| compound | space group | theory | electronic permittivity by r2SCAN | lab value |
|---|---|---|---|---|
| tetragonal ordered GaSb$_{0.75}$As$_{0.25}$ | I$\bar{4}$2m | DFT (r2SCAN) | 14.54 | GaSb0.75As0.25 (alloy): electronic permittivity = 12.1 (film, 77 K, spectral thermal emittance) |
| tetragonal NaZn$_2$InTe$_4$ | I$\bar{4}$ | DFT (r2SCAN) | 7.23 | - |
| orthorhombic BiTiNbO$_6$ | Pna2$_1$ | DFT (r2SCAN) | 6.56 | - |
| monoclinic AlNbO$_4$ | - | DFT (r2SCAN) | 3.90 | - |
| Rb5AsS4Br2 | Amm2 | DFT (r2SCAN) | 2.88 | - |
| orthorhombic Zr$_3$O$_3$N$_2$ | Cmcm | DFT (r2SCAN) | 5.36 | - |
| tetragonal CuIn$_4$AlSe$_8$ | P$\bar{4}$2m | DFT (r2SCAN) | 7.63 | - |
| orthorhombic Hf$_2$TiO$_6$ | Pbcn | DFT (r2SCAN) | 5.03 | - |
| monoclinic K$_2$PaF$_7$ | C2/c | DFT (r2SCAN) | 2.40 | - |
| rhombohedral Sr$_3$Al$_2$O$_6$ | R$\bar{3}$m | DFT (r2SCAN) | 3.02 | - |
| HgSnS3 | P21/m | DFT (r2SCAN) | 7.64 | - |
| rhombohedral Ca$_4$Al$_2$Si$_2$O$_{11}$ | R$\bar{3}$c | DFT (r2SCAN) | 3.23 | - |
| InAlP2 | P-4m2 | DFT (r2SCAN) | 8.34 | - |
| triclinic PtSi$_3$P$_2$ | P1 | DFT (r2SCAN) | 16.34 | - |
| orthorhombic LiSrBi | Pnma | DFT (r2SCAN) | 9.95 | - |
| orthorhombic Li$_3$SbS$_4$ | Pmn2$_1$ | DFT (r2SCAN) | 4.12 | - |
| trigonal Se | - | DFT (r2SCAN) | 10.53 | electronic permittivity = 12 (trigonal, along c, far-infrared reflectivity) |
| orthorhombic InS | Pnnm | DFT (r2SCAN) | 8.48 | - |
| triclinic Na$_2$Bi$_4$O$_7$ | P$\bar{1}$ | DFT (r2SCAN) | 4.37 | - |
| triclinic CaZrTi$_2$O$_7$ | P$\bar{1}$ | DFT (r2SCAN) | 5.19 | - |
| trigonal Li$_3$DyP$_2$ | P$\bar{3}$m1 | DFT (r2SCAN) | 10.15 | - |
| BeSe | P63/mmc | DFT (r2SCAN) | 10.14 | BeSe (F-43m): electronic permittivity = 6.1 |
| HT-clinoenstatite MgSiO$_3$ | - | DFT (r2SCAN) | 2.68 | MgSiO3 (Pbca): electronic permittivity = 2.76 (along a, 60 K, polarised infrared reflectance) |
| BaGa2SiSe6 | P1 | DFT (r2SCAN) | 6.05 | - |
| monoclinic Sr$_2$Ti$_3$O$_8$ | C2/m | DFT (r2SCAN) | 5.32 | - |
| orthorhombic Ba$_2$La$_2$Se$_5$ | Cmce | DFT (r2SCAN) | 6.48 | - |
| rhombohedral ZnAl$_{10}$O$_{16}$ | R3m | DFT (r2SCAN) | 3.04 | - |
| monoclinic SrWN$_3$ | C2/m | DFT (r2SCAN) | 6.76 | - |
| lime (CaO) | - | DFT (r2SCAN) | 3.53 | electronic permittivity = 3.27 |
| rhombohedral ZnAlSbTe | R3m | DFT (r2SCAN) | 9.02 | - |
| rhombohedral ordered Cd$_{0.8}$Zn$_{0.2}$Te | R3m | DFT (r2SCAN) | 7.60 | - |
| La2CuInSe5 | Pnma | DFT (r2SCAN) | 9.96 | - |